First-principles data

formula	symmetry	system	method	average volume per atom [Å³ per atom]	measured
HgBr (mercury bromide)	I4/mmm, no. 139	+0.8% uniaxial strain along [100]	r2SCAN+D3(BJ)	30	unstrained HgBr (I4/mmm): volume = 30.00 Å³/atom (diffraction)
In3GaP4	Amm2	+1.5% biaxial strain in the (001) plane	DFT-PBEsol	24	-
LiZnP	F-43m	+1% biaxial strain in the (001) plane	PET-OMAD-S (machine-learned potential)	15	unstrained LiZnP (F-43m): volume = 16.08 Å³/atom (diffraction)
InGaTe$_{2}$ (indium gallium telluride)	C2/m, no. 12	-	DFT (r2SCAN)	28	-
Rb$_{3}$NiSb$_{4}$ (rubidium nickel antimonide)	Cmcm, no. 63	-	DFT-PBE	41	-
GaAlN$_{2}$ (gallium aluminum nitride)	P4/mmm, no. 123	-	DFT (LDA)	9	-
TiMoRu$_{2}$ intermetallic	P4/mmm, no. 123	+2% uniaxial strain along [001]	PET-OMAD-S (machine-learned potential)	14	-
TiSiO$_{4}$	P2, no. 3	-	rigid-ion Morse (force field)	16	-